GeSiCSn [P3m1, #156]
functional: LAK
density of states within about 0.2 eV of the Fermi level: 0.019 states/eV per atom

CoNiSi4 [R-3m, #166]
functional: GFN1-xTB (tight binding)
volume: 14.2 Å³/atom

SiGe7 [P-43m, #215], -0.8% (111) biaxial strain
functional: PET-OMAD-S (machine-learned potential)
energy relative to the unstrained cell: 1.341 meV/atom
mean in-plane stress, positive in tension: -1.233 GPa

TiPt7Si5Ge3 [Pm], +0.75% uniaxial strain along [100]
functional: LDA
volume: 15.3 Å³/atom

MgSc2O4 [Fd-3m, #227]
functional: PBEsol
density: 3.572 g/cm³
mean distance to the nearest neighbour: 2.047 Å
lattice constant a: 8.719 Å
mean distance from the Sc site to its 6 nearest neighbours: 2.103 Å

Sc2Ag2Sn [P4/mbm, #127]
functional: r2SCAN
density of states within about 0.2 eV of the Fermi level: 0.425 states/eV per atom

Ge2HfN4 [P2_1/m, #11]
functional: PBEsol
mean distance from the Hf site to its 4 nearest neighbours: 2.039 Å

PtCoSi [F-43m]
functional: PBE
formation energy: -0.54 eV/atom

Ti2SiGe [Pmmm, #47]
functional: WC
density of states within about 0.2 eV of the Fermi level: 0.578 states/eV per atom
mean Fermi velocity: 3.841 10⁵ m/s

KZn2 [Fd-3m]
functional: TPSS
volume: 23.2 Å³/atom

ScGa2AlO6 [R3, #146], in the ScIn2AlO6 lattice
functional: PBEsol
remark: doubtful
hole mass (harmonic mean over directions): 2.157 m_e

Ag6CrO5 [Cmcm, #63]
functional: r2SCAN
magnetic moment: 0.15 μB/atom

Zn2STe [P3m1], -2.25% biaxial strain in the (11-20) plane, other dimensions held
functional: PET-OMat-S (machine-learned potential)
lowest optical phonon at the zone centre (negative if imaginary): 41.66 cm⁻¹

YSc2In2N5 [R3m, #160]
functional: rSCAN
calculated band gap: 1.63 eV

CdZn3O4 [R3m, #160]
functional: r2SCAN
calculated band gap: 0.54 eV
lab value: CdZn3O4 (alloy, P63mc): band gap = 2.46 eV (film, near-band-edge luminescence)

Mg4ZnO5 [I4/m, #87], -1% (001) biaxial strain
functional: rigid-ion Morse (force field)
volume: 9.3 Å³/atom